According to r²SCAN+rVV10, AgCu₂I₄ (space group I4̄, tetragonal) has a DOS near EF (about ±0.4 eV) of 0.712 states/eV per atom. According to HSE, La₆In₂Au₁₀Ag₃Ga₉ (space group P2, monoclinic) (dopants on mutually distant sites) has a DOS near EF (about ±0.4 eV) of 0.418 states/eV per atom. At the rigid-ion Morse (force field) level, ordered Sr₀.₅Ca₀.₅ZrO₃ (space group Pmn2₁, orthorhombic) shows an atomic volume of 13 Å³ per atom. According to GAM, the (110) surface of TiRhCoSn (space group F-43m) (4.4 Å film) (remark: not the ground state; doubtful: it includes the strain energy of another functional's geometry) has a specific surface energy of 1.7 J m⁻². According to r²SCAN+D3(BJ), CuAlSe₂ (space group C2, monoclinic) has a bulk modulus of 32 GPa. In the lab, CuAlSe2 (chalcopyrite, I-42d) shows a bulk modulus of 84 GPa. At the HSE level, the Ga_{Hg} defect in HgGeSe (space group P3m1, trigonal) (11.1% Ga substitution) shows a DOS near EF (about ±0.4 eV) of 0.176 states/eV per atom. According to GGA-PBEsol, Ti₂Co₂Cu (space group P4/mbm, tetragonal) has a formation enthalpy of -0.3 eV per atom. According to TM, SrMoNiP₂ (space group I4̄m2, tetragonal) has a DOS near EF (about ±0.4 eV) of 0.516 states/eV per atom. According to PET-OMAD-S (machine-learned potential), Sb substituting for As in In2PAs (space group P4/mmm) (1 in 8) has a substitutional energy of 0.4 eV. According to r²SCAN+SOC, Sn substituting for W (14-fold site) in W (space group Pm-3n) (1 in 32) (remark: doubtful: it includes the strain energy of another functional's geometry) has a substitutional energy of 2.0 eV. According to LDA, the Va_{Ti}× defect in ordered Zr₀.₅Ti₀.₅CuSi₂ (space group P4mm, tetragonal) (32-atom supercell, referenced to the pure elements) (remark: doubtful: it includes the strain energy of another functional's geometry) has a defect formation energy of 4.0 eV. According to HSE, the (101) surface of Zr₂N₂O (space group I4/mmm, tetragonal) (7.5-Å-thick slab) has a nearest-neighbor distance averaged over all atoms of 2.006 Å, a vertical distance between the film's topmost and bottommost nuclei of 5.573 Å and a smallest interatomic separation of 1.956 Å. At the MACE-MPA-0 (machine-learned potential) level, the Va_{O}× defect (site 2 of 5) in ordered Cd₀.₁₂₅Zn₀.₈₇₅O (space group Pmm2, orthorhombic) (32-atom supercell, referenced to the pure elements) shows a defect formation energy of 4.3 eV. At the PET-OMAD-S (machine-learned potential) level, ordered MgAl₀.₅Ga₁.₅S₂Se₂ (space group P1, triclinic) shows a bulk modulus of 37 GPa. At the vdW-DF2 level, the (112̄0) surface of GaSiO₃ (space group P3̄1m, trigonal) (9.4-Å-thick slab) shows a computed band gap of 3.2 eV. At the HSE level, Zn substituting for Al (15-fold site) in Fe3Al2Si3 (space group P-1) (1 in 8) shows a computed largest spacing between adjacent energy levels near the Fermi level of 0.715 eV and a computed energy gap between occupied and unoccupied states of 0.000 eV. When undoped Fe3Al2Si3 (P-1) is measured, the band gap is 0.18 eV (polycrystal, Arrhenius plot of resistivity). According to LDA, the (112̄0) surface of Ir₂Cu₃Al₃ (space group P3m1, trigonal) (10.4-Å-thick slab) (remark: doubtful: it includes the strain energy of another functional's geometry) has a specific surface energy of 2.0 J m⁻². At the HSE level, the (010) surface of CaBi₂O₄ (space group C2/m, monoclinic) (8.8-Å-thick slab) shows a computed band gap of 3.2 eV. According to GGA-PBEsol, the (010) surface of SrSnS₂ (space group Pmn2₁, orthorhombic) (11.8-Å-thick slab) has a nearest-neighbor distance averaged over all atoms of 2.813 Å, a vertical distance between the film's topmost and bottommost nuclei of 8.807 Å and a smallest interatomic separation of 2.767 Å. At the GW (G0W0 from HSE06) level, the As_{In} defect in thortveitite-type In₂Ge₂O₇ (1 in every 6 substituted) shows a computed largest spacing between adjacent energy levels near the Fermi level of 4.195 eV and a computed energy gap between occupied and unoccupied states of 4.195 eV. Measurements on undoped In2Ge2O7 (C2/m) find a band gap of 4.43 eV. According to r²SCAN, the Va_{Cd}× defect (site 1 of 4) in Cd₄Zn₃S₆Se (space group R3m, rhombohedral) (supercell of 42 atoms) has a mean outward displacement of first-shell atoms from the defect site of -0.185 Å and a maximum change in position of a host atom of 0.191 Å. According to HSE, the (100) surface of Hf2Zn2Ga (space group Cmmm) (10.5 Å film) has a DOS near EF (about ±0.2 eV) of 0.501 states/eV per atom. According to HSE, the (100) surface of YZrAs (space group P4/nmm) (10.2 Å film) (remark: doubtful: it includes the strain energy of another functional's geometry) has a specific surface energy of 1.5 J m⁻². According to r²SCAN+rVV10, Os substituting for Fe in FeCo4Ga3 (space group P4/mmm) (1 in 4) (remark: doubtful: it includes the strain energy of another functional's geometry) has a substitutional energy of 1.2 eV.